Calculated properties

DFT (r2SCAN) run on BiTaO4 (P2/c) finished: calculated density = 9.426 g/cm3, average nearest-neighbour interatomic distance = 2.007 angstrom, lattice constant a = 5.275 angstrom, cell length b = 5.657 angstrom, unit-cell edge length c = 5.394 angstrom, β (conventional cell) = 96.59 deg [measured: BiTaO4 (phase not stated): density = 9.149 g/cm³ (from XRD lattice parameters)]
hybrid DFT (HSE06) run on ordered MgSn0.75Ge0.25As2 (P1) finished: theoretical minimum direct band gap = 1.360 eV
DFT (r2SCAN) run on Mg2Si (Fm-3m), ε_[001] = -1.2%, uniaxial finished: E_strained − E_unstrained = 1.168 meV atom⁻¹, σ (uniaxial, tension positive) = -1.475 GPa
DFT (r2SCAN) run on Ru3PtAl4 (Pmmm) finished: formation energy per atom = -0.89 eV atom⁻¹
DFT (r2SCAN) run on ZrTaW2Ge2 (P4mm), constrained to the ZrTaV2Ge2 lattice (remark: without LO-TO splitting) finished: top zone-centre optical mode = 299 cm⁻¹
PET-MAD-S 1.6 (machine-learned potential) run on Ba2NH (P-3m1) finished: atomic volume = 23.2 Å³ per atom [measured: Ba2NH (R-3m): volume = 23.97 Å³/atom (293 K, diffraction)]
PET-OMAD-S+D3(BJ) (machine-learned potential) run on ordered Cd0.2Mg0.2Zn0.6S0.4Te0.6 (Cm) finished: Voigt–Reuss–Hill shear modulus = 20.30 GPa, VRH Young's modulus = 54.37 GPa, highest phonon frequency at q = 0 for the cell used in the calculation = 351.0 cm⁻¹, ΔH_mix relative to CdZn4S2Te3 (Cm) and CdMg4S2Te3 (Cm) = -25.00 meV atom⁻¹, Poisson's ratio (Hill) = 0.339, polycrystalline P-wave velocity = 4.033 km s⁻¹
DFT-PBEsol run on LaCoNiAs2 (I-4m2) finished: formation energy per atom = -0.81 eV atom⁻¹
BEEF-vdW run on NiPdAu2In8 (I4/mmm) finished: theoretical E_gap = 0.00 eV
DFT-PBEsol run on W4AlGe (I422) finished: lowest zone-center optical phonon frequency (negative if imaginary) = 96.41 cm⁻¹
rMS-RPBEl run on A15 Ti3Hg (Pm-3n) finished: formation energy per atom = -0.21 eV atom⁻¹
optB88-vdW run on KZnSH (R-3m) finished: m_h* (harmonic average over directions) = 0.726 m₀